[PBEsol] SnK5As3 in No. 14, -0.5% biaxial strain parallel to (001): lattice constant a = 9.161 Å, lattice constant b = 8.216 Å, lattice constant c = 17.75 Å, density = 3.116 g/cm³, mean distance to the nearest neighbour = 3.017 Å, shortest distance from As to its first shell of neighbours = 2.633 Å [lab value: SnK5As3 (P21/c): a = 9.219 Å (single crystal, 293 K, single-crystal X-ray diffraction, on the paper's own axes)]
[MACE-MPA-0 (machine-learned potential)] diindium trioxide (In2O3) in No. 114: volume = 16 Å³ per atom [lab value: In2O3 (R-3c): volume = 12.61 Å³/atom (diffraction)]
[r2SCAN] SnCa6O8 in No. 225: theoretical band gap = 3.9 eV
[MACE-MPA-0 (machine-learned potential)] Co8Si3Ge in No. 6: volume = 11 Å³ per atom
[AM05] Mg3ZnO4 in Cmmm, -1.2% biaxial strain in the (001) plane: energy relative to the unstrained cell = 3.110 meV/atom, mean in-plane stress, positive in tension = -4.401 GPa
[HSE06@PBE] HgCd2MgS4 in No. 8, keeping the MgCd2HgSe4 lattice: theoretical band gap = 1.7 eV
[PBEsol] hafnium monosilicide (HfSi) in No. 65: density of states within about 0.2 eV of the Fermi level = 0.425 states/eV per atom, mean Fermi velocity = 5.214 10⁵ m/s
[LDA] AlGaAs2 in No. 123: energy of formation = -0.2 eV per atom
[PBEsol] AlGa5P3As3 in No. 8, -2% [100] uniaxial strain: mean electron mass = 0.11 electron masses
[PBE] Al2PAs in No. 156: volume = 22 Å³ per atom
[GFN1-xTB (tight binding)] GeSi2N4 in No. 6, +1% biaxial strain parallel to (001): hole mass (harmonic mean over directions) = 1.994 m_e, energy relative to the unstrained cell = 2.179 meV/atom, mean in-plane stress, positive in tension = 2.994 GPa
[HSE06@PBE] Tl2Cs2I3Cl3 in No. 160, +0.5% biaxial strain parallel to (0001): theoretical smallest direct gap = 1.723 eV
[LDA] Tl2ClI in No. 38, -4.5% [100] uniaxial strain: theoretical band gap = 1.3 eV
[PBEsol] NbTaLi2O6 in No. 5, -1% [001] uniaxial strain: longest distance from O to its first shell of neighbours = 2.073 Å, mean transverse strain = -0.026 %
[PBE] Ta2ScLuO8 in No. 5, -1% biaxial strain parallel to (001): hole mass (harmonic mean over directions) = 2.041 m_e, energy relative to the unstrained cell = 1.726 meV/atom, mean in-plane stress, positive in tension = -2.398 GPa
[HSE06@PBE] SnZrHfGeO8 in No. 6: theoretical smallest direct gap = 3.856 eV
[GFN1-xTB (tight binding)] W3MoS8 in No. 44, -0.8% biaxial strain parallel to (001): mean electron mass = 0.86 electron masses
[PBEsol] TiHfSr2O6 in No. 123 (remark: doubtful): hole mass (harmonic mean over directions) = 1.210 m_e
[LDA (VWN)] Ni4MnCo2Pd in No. 115: density of states within about 0.2 eV of the Fermi level = 1.481 states/eV per atom, spin polarisation near the Fermi level = -29.38 %, largest spin moment on one atom = 2.684 μB
[LDA] BaCu in Pm-3m: density of states within about 0.2 eV of the Fermi level = 0.983 states/eV per atom, mean Fermi velocity = 5.023 10⁵ m/s
[PET-OMat-S+D3(BJ) (machine-learned potential)] GaInSSe in No. 187: volume = 25 Å³ per atom
[rVV10] PtHfS4 in No. 10, -1.5% biaxial strain parallel to (100): volume = 21 Å³ per atom
[WC] matlockite PbFCl, +3% biaxial strain parallel to (001), zero out-of-plane strain: theoretical band gap = 3.2 eV [lab value: unstrained PbFCl (P4/nmm): band gap = 5.2 eV (single crystal, reflection spectroscopy)]
[PBE+D3(BJ)] ScSb3SeTe5 in No. 8: volume = 29 Å³ per atom
[mBJ] Hg4CdSSe4 in No. 44: theoretical band gap = 0.4 eV
[PBEsol] ZrHfFe4 in F-43m: volume = 14 Å³ per atom
[PET-OMat-S (machine-learned potential)] rock-salt vanadium(III) nitride: longitudinal speed of sound in a polycrystal = 8.843 km/s, transverse speed of sound in a polycrystal = 4.909 km/s, elastic Debye temperature = 789.1 K [lab value: Debye temperature = 420 K (B1, calorimetric, computed per mole of metal atoms, not per mole of all atoms, low-temperature specific heat)]
[r2SCAN] V2NaO4 in No. 59: theoretical gap between filled and empty bands at the mesh's k-points, which can be wider than the band gap (0 if under 0.1 eV) = 0.00 eV
[PBE] La2ScAlO6 in P4/mmm, at 10 GPa: lattice constant a = 3.903 Å, lattice constant c = 7.681 Å, density = 6.324 g/cm³, mean distance to the nearest neighbour = 2.057 Å, shortest distance from Al to its first shell of neighbours = 1.806 Å, longest distance from Al to its first shell of neighbours = 1.952 Å
[PET-OMat-S (machine-learned potential)] NaAg2PS4 in I-42m: volume = 23 Å³ per atom
[SevenNet-0+D3(BJ) (machine-learned potential)] ilmenite-type magnesium metastannate in No. 148, -0.5% biaxial strain parallel to (0001): energy relative to the unstrained cell = 0.548 meV/atom, mean in-plane stress, positive in tension = -1.542 GPa
[SevenNet-l3i5+D3(BJ) (machine-learned potential)] tin(IV) oxide (SnO2) in No. 122: energy of formation = -1.3 eV per atom [lab value: SnO2 (P42/mnm): formation enthalpy = -580.9 kJ/mol (298 K, Barin thermochemical tables)]